DFT results

Q: What does MACE-MPA-0 (machine-learned potential) give for Ni3PtCo4 (space group C2/m, monoclinic) (-2.25% (100) biaxial strain)?
A: The volume is 11.4 Å³/atom.

Task: estimate the PET-OMat-S (machine-learned potential) result for Ni2Mn (space group C2/m, monoclinic) (+0.75% axial strain in the [010] direction).
Answer: volume 10.7 Å³/atom

Task: estimate the SevenNet-0+D3(BJ) (machine-learned potential) result for ε-tellurium tetraiodide (-2.4% (001) biaxial strain).
Answer: volume 40.4 Å³/atom

Task: estimate the Stillinger-Weber (force field) result for HgCd2Se2Te (space group Cm, monoclinic).
Answer: volume 29.8 Å³/atom

Q: What does hybrid DFT (HSE06) give for Ni4CaSb2 (space group R-3m, rhombohedral)?
A: The volume is 17.0 Å³/atom.

Q: What does DFT (r2SCAN) give for Pd7W (space group I4/mmm, tetragonal) (at 1.5 GPa)?
A: The volume is 14.9 Å³/atom.

Q: What does DFT (PBEsol) give for Cu2HgGeTe4 (space group Aem2)?
A: The volume is 28.3 Å³/atom.

Q: What does DFT (PBEsol) give for AlCd2AgSe4 (space group I-42m, tetragonal)?
A: The volume is 26.1 Å³/atom.

Task: estimate the rev-vdW-DF2 result for ordered Hf0.75Ti0.25Se1.25Te0.75 (space group P3m1, trigonal).
Answer: volume 25.9 Å³/atom

Q: What does PET-MAD-S 1.6 (machine-learned potential) give for CdSnMg2Te4 (space group C2/m, monoclinic)?
A: The volume is 28.4 Å³/atom.

Q: What does hybrid DFT (HSE06) give for A15 IrTi3 (+0.75% axial strain in the [110] direction)?
A: The volume is 15.5 Å³/atom.
As measured, unstrained IrTi3 (Pm-3n) has a volume of 15.64 Å³/atom (diffraction).

Task: estimate the PET-OMat-S (machine-learned potential) result for Sc4CSeS2 (space group P-1, triclinic) (-1.2% (001) biaxial strain).
Answer: volume 17.0 Å³/atom

Task: estimate the hybrid DFT (HSE06) result for ordered KCd0.5Zn0.5F3 (space group Fm-3m, cubic).
Answer: volume 15.4 Å³/atom

Task: estimate the rVV10 result for C6H6IP (space group P21/m, monoclinic) (-0.8% axial strain in the [010] direction).
Answer: volume 13.0 Å³/atom

Task: estimate the MACE-MPA-0 (machine-learned potential) result for Ti2Si5C5Sn2 (space group R3m, rhombohedral).
Answer: volume 14.4 Å³/atom

Task: estimate the hybrid DFT (HSE06) result for In2ZnGeAs4 (space group I-42m, tetragonal).
Answer: volume 25.4 Å³/atom